| compound | space group | system | functional | remark | ω_max(Γ) [cm-1] | expt. |
|---|---|---|---|---|---|---|
| 3R-indium monoselenide | - | +1.5% axial strain in the [11-20] direction | PBE+D3(BJ) | without LO-TO splitting | 220 | unstrained InSe (gamma (layered), R3m): highest zone-centre phonon 227 cm⁻¹ (Raman) |
| rhombohedral MoSTe | R3m | +1.5% equibiaxial strain in (0001) | LDA | without LO-TO splitting | 411 | - |
| cubic ordered InAs0.75P0.25 | P-43m | - | PET-OMat-S (machine-learned potential) | without LO-TO splitting | 278 | - |
| hexagonal ScAl2Sb3 | P-6m2 | - | PET-OMAD-S (machine-learned potential) | without LO-TO splitting | 263 | - |
| cubic CoMgAl4O8 | F-43m | - | PET-OMat-S (machine-learned potential) | without LO-TO splitting | 738 | - |
| tetragonal Ba2CuTeSe6 | I4/m | - | PBEsol | without LO-TO splitting | 223 | - |
| tetragonal In2AlP2As | I-4m2 | - | PBEsol | without LO-TO splitting | 394 | - |
| InBPSb | Pmm2 | - | PBEsol | without LO-TO splitting | 761 | - |